compound & symmetry & system & experiment & theory & result \\
\hline
orthorhombic Al6Mn & - & - & - & r²SCAN & net magnetic moment μ 0.00 Bohr magnetons per atom \\
GaCa3As3 & Pnma, No. 62 & - & density 4.02 g/cm³ (orthorhombic, calculated from X-ray cell) & r2SCAN+rVV10 & volumetric mass density 4.06 g/cm³; energy above the convex hull of competing phases -21 meV/atom; cohesive energy Ec 3.90 eV atom⁻¹ \\
Tl2Cs3Cl5 & P4/mmm, No. 123 & - & - & r2SCAN+rVV10 & calculated VBM–CBM gap 3.36 eV \\
HfNaCsF6 & Amm2, No. 38 & - & - & HSE & calculated VBM–CBM gap 7.36 eV \\
ZnLi2GeSe4 & I-4, No. 82 & - & - & r2SCAN+rVV10 & formation enthalpy -0.89 eV atom⁻¹ \\
ordered MgSe0.2S0.8 & R-3m, No. 166 & - & - & HSE & calculated VBM–CBM gap 2.95 eV \\
Cr2MnO4 & Fd-3m, No. 227 & - & net moment 0.157 μB/atom (roughly, in a non-collinear spiral order, at 5 K, from magnetisation curves, on a powder) & r²SCAN & net magnetic moment μ 0.29 Bohr magnetons per atom \\
BaCa2Br6 & Pnma & - & - & HSE & calculated Eg (direct) 5.94 eV \\
PtCu2Zn5 & I4/mmm & - & - & r²SCAN & net magnetic moment μ 0.00 Bohr magnetons per atom \\
RaB6 & Pm-3m, No. 221 & spin-paired calculation & - & GGA-PBE & volumetric mass density 5.99 g/cm³; cohesive energy Ec 5.88 eV atom⁻¹ \\
Li3PS4 & I-43m, No. 217 & - & - & GGA-PBE & formation enthalpy -0.87 eV atom⁻¹ \\
LiKSi2O5 & P2_1, No. 4 & - & - & r²SCAN & volumetric mass density 2.52 g/cm³; energy above the convex hull of competing phases 13 meV/atom; cohesive energy Ec 5.68 eV atom⁻¹ \\
PtLaSb & P6_3mc, No. 186 & - & - & r²SCAN & formation enthalpy -1.34 eV atom⁻¹ \\
Eu4CaBr4F6 & I4/mmm, No. 139 & gap: HSE06, wavelength: 589, thickness: 500 & - & r2SCAN with independent particles and HSE06's gap, at long wavelengths & independent-particle refractive index in the long-wavelength limit 1.79; static birefringence Δn (IPA) 0.055 \\
HSBr & P2_1, No. 4 & - & - & HSE & calculated Eg (direct) 3.36 eV \\
HgIBr & Pmmn, No. 59 & - & - & an optimally tuned hybrid (PBE-based, with a spin-orbit correction) & calculated smallest vertical gap minus fundamental gap at the optimally tuned hybrid level 0.00 eV \\